Simulation summary

Crystal; Space group; experiment; Method; Result
Na3BiSe3; P213; -; HSE06 hybrid DFT; theoretical least direct gap 2.62 eV
KNbTe2; R3m; -; HSE06 hybrid DFT; theoretical least direct gap 1.04 eV
LiBaAsSe3; P-3; -; r2SCAN+D3; theoretical least direct gap 2.23 eV
cubic yttrium mononitride; F-43m, No. 216; "YN (Fm-3m): smallest direct gap = 1.45 eV (powder, optical absorption edge); YN (cubic, Fm-3m): density = 5.9 g/cm³ (theoretical (fully dense) density)"; HSE06 hybrid DFT; "theoretical least direct gap 3.26 eV; density 4.71 g/cm³; energy above competing phases 287 meV/atom"
CsB2As4; I222; -; HSE06 hybrid DFT; "theoretical least direct gap 1.40 eV; density 3.63 g/cm³; energy above competing phases 84 meV/atom"
orthorhombic BeB2C2; Pmmn, No. 59; -; HSE06 hybrid DFT; "theoretical least direct gap 1.66 eV; density 2.35 g/cm³; energy above competing phases 30 meV/atom"
tetragonal BeLi2SiS4; I-4, No. 82; -; HSE06 hybrid DFT; "theoretical least direct gap 4.24 eV; density 2.10 g/cm³; energy above competing phases -9 meV/atom"
monoclinic BaTiCN2F4; C2/m, No. 12; -; r2SCANh; "theoretical least direct gap 2.95 eV; theoretical band gap with spin-orbit coupling 2.93 eV; density 3.90 g/cm³; energy above competing phases 133 meV/atom"
orthorhombic AlTeBr; Pnnm, No. 58; -; HSE06 hybrid DFT; theoretical least direct gap 3.68 eV
tetragonal Cd5MgBa3As6; I-4m2, No. 119; -; HSE06+D3; "theoretical least direct gap 0.39 eV; theoretical band gap with spin-orbit coupling 0.35 eV; density 6.48 g/cm³; energy above competing phases 41 meV/atom"
Cs2NaInBi2; Ibam; -; HSE06 hybrid DFT; theoretical least direct gap 0.88 eV
monoclinic lithium vanadium disulfide; C2/m, No. 12; -; HSE06 hybrid DFT; theoretical least direct gap 1.95 eV